When monoclinic TaVO5 in P2/m, #10 (+3% biaxial strain parallel to (001)) is calculated with PBEsol, the lattice constant a is 5.586 Å, the lattice constant b is 3.526 Å, the lattice constant c is 11.69 Å, the density is 4.505 g/cm³, the mean distance to the nearest neighbour is 1.788 Å and the shortest distance from O to its first shell of neighbours is 1.661 Å.
When rhombohedral InGaSeTe in R3m, #160 is calculated with PBE+D3(BJ), the lattice constant a is 4.050 Å, the lattice constant c is 25.02 Å, the density is 5.480 g/cm³ and the mean distance to the nearest neighbour is 2.639 Å.
We ran PBEsol on trigonal In2AlN3 in P3m1, #156 and found that its lattice constant a is 3.393 Å, its lattice constant c is 16.59 Å, its density is 5.998 g/cm³, its mean distance to the nearest neighbour is 2.026 Å, its shortest distance from N to its first shell of neighbours is 1.873 Å and its longest distance from N to its first shell of neighbours is 2.191 Å.
When trigonal W3MoS4Se4 in P3m1, #156 (-3% biaxial strain parallel to (0001)) is calculated with PBE+D3(BJ), the lattice constant a is 3.116 Å, the lattice constant c is 25.14 Å, the density is 8.574 g/cm³, the mean distance to the nearest neighbour is 2.442 Å, the shortest distance from S to its first shell of neighbours is 2.384 Å and the longest distance from S to its first shell of neighbours is 2.401 Å.
We ran r2SCAN+D3(BJ) on Pt4Se7Te in Cm and found that its lattice constant a is 10.39 Å, its lattice constant b is 7.547 Å, its lattice constant c is 8.337 Å, its density is 9.468 g/cm³, its mean distance to the nearest neighbour is 2.528 Å and its β of the conventional cell is 128.4 °.
Measurements on K2NaGaAs2 (Ibam) find a = 6.733, b = 14.809, c = 6.574 Å (diffraction, on the paper's own axes). Measurements on unstrained K2NaGaAs2 (Ibam) find a density of 3.25 g/cm³ (X-ray density). When orthorhombic K2NaGaAs2 in Ibam, #72 (-3% biaxial strain parallel to (001)) is calculated with PBEsol, the lattice constant a is 6.500 Å, the lattice constant b is 14.33 Å, the lattice constant c is 6.649 Å, the density is 3.439 g/cm³, the mean distance to the nearest neighbour is 2.833 Å and the shortest distance from Na to its first shell of neighbours is 2.900 Å.
When orthorhombic YVO3 in Imma, #74 is calculated with PBEsol, the lattice constant a is 5.373 Å, the lattice constant b is 7.698 Å, the lattice constant c is 5.361 Å, the density is 5.626 g/cm³ and the mean distance to the nearest neighbour is 2.022 Å.
We ran PBE on cubic ordered InAs0.75P0.25 in P-43m, #215 and found that its lattice constant a is 6.132 Å, its density is 5.150 g/cm³ and its mean distance to the nearest neighbour is 2.632 Å.
As measured, CaTiO3 (Pnma) has a = 5.446 Å (polycrystal, 295 K, X-ray Rietveld refinement, on the paper's own axes). As measured, unstrained CaTiO3 (Pnma) has a density of 4.1 g/cm³ (293 K). When orthorhombic calcium titanate in Pnma, #62 (ε_[001] = -0.5%, uniaxial) is calculated with PBEsol, the lattice constant a is 5.441 Å, the lattice constant b is 7.593 Å, the lattice constant c is 5.304 Å, the density is 4.121 g/cm³, the mean distance to the nearest neighbour is 2.021 Å and the shortest distance from Ca to its first shell of neighbours is 2.315 Å.
We ran PBE on monoclinic CoPt3GeSi3 in Pm, #6 (-2% biaxial strain parallel to (010)) and found that its lattice constant a is 5.398 Å, its lattice constant b is 3.653 Å, its lattice constant c is 5.885 Å, its density is 11.46 g/cm³, its mean distance to the nearest neighbour is 2.377 Å and its shortest distance from Ge to its first shell of neighbours is 2.365 Å.
When Hf2Zr3N5 in C2/m is calculated with PBEsol, the lattice constant a is 10.64 Å, the lattice constant b is 3.199 Å, the lattice constant c is 7.845 Å, the density is 10.02 g/cm³, the mean distance to the nearest neighbour is 2.242 Å and the β of the conventional cell is 119.6 °.
When orthorhombic LiLaCdSb2 in Pmmm, #47 (external pressure of 5 GPa) is calculated with PBEsol, the lattice constant a is 4.105 Å, the lattice constant b is 4.241 Å, the lattice constant c is 6.689 Å, the density is 7.155 g/cm³, the mean distance to the nearest neighbour is 2.897 Å and the mean distance from the Sb site to its 5 nearest neighbours is 2.833 Å.